[PET-OMAD-S (machine-learned potential)] rhombohedral ZnAl [R-3m, #166], under biaxial strain of +3% in the (0001) plane: mean atomic volume = 15.6 Å3/atom
[PBE+D3(BJ)] cubic K3TeF [Pm-3m, #221], under biaxial strain of +2.4% in the (001) plane: computed bandgap energy = 2.27 eV
[Stillinger-Weber (force field)] trigonal Cd3S2Te [P3m1, #156]: mean atomic volume = 27.6 Å3/atom
[PET-MAD-S 1.6 (machine-learned potential)] hexagonal tungsten mononitride [P-6m2, #187], under biaxial strain of -1.2% in the (0001) plane: mean atomic volume = 10.0 Å3/atom [lab value: unstrained WN (P-6m2): volume 10.23 Å³/atom (diffraction)]
[PBE+D3(BJ)] rhombohedral Ga2TeSe [R3m, #160], ε = +2.25% along [1-100], all other strain components zero: computed bandgap energy = 0.26 eV [lab value: GaTe0.5Se0.5 (alloy, monoclinic, C2/m): band gap 1.8 eV (nanostructure, photoluminescence)]
[rev-vdW-DF2] rhombohedral Rb4PtPdF12 [R-3m, #166], under biaxial strain of -1.6% in the (0001) plane: energy relative to the unstrained structure = 1.262 meV atom⁻¹, mean in-plane stress (negative in compression) = -0.713 GPa
[PET-OMat-S (machine-learned potential)] monoclinic Sc4AlGaN6 [C2/m, #12], under biaxial strain of +0.8% in the (001) plane: energy relative to the unstrained structure = 1.983 meV atom⁻¹, mean in-plane stress (negative in compression) = 3.639 GPa
[PBEsol] rhombohedral Co2PtNi2 [R-3m, #166]: lattice parameter along the a axis = 2.571 Å, c-axis length = 30.54 Å, density = 12.26 g/cc, average nearest-neighbor distance = 2.455 Å, shortest Pt nearest-neighbour distance = 2.571 Å, longest Pt–X distance (X = first-shell neighbor) = 2.638 Å
[PBEsol] CdS [P63mc]: computed smallest valence-to-conduction band gap at the same k-point = 1.050 eV [lab value: CdS (sphalerite, F-43m): band gap 2.4 eV]
[MACE-MPA-0 (machine-learned potential)] orthorhombic tetratantalum hafnium pentacarbide [Immm, #71], under uniaxial strain of +1% in the [001] direction: mean atomic volume = 11.4 Å3/atom
[GW (G0W0@PBE)] monoclinic ScGaAl2N4 [Pm, #6], under biaxial strain of +1.6% in the (001) plane: computed bandgap energy = 3.98 eV
[PBEsol] orthorhombic SiGe [Pmma, #51]: mean atomic volume = 21.4 Å3/atom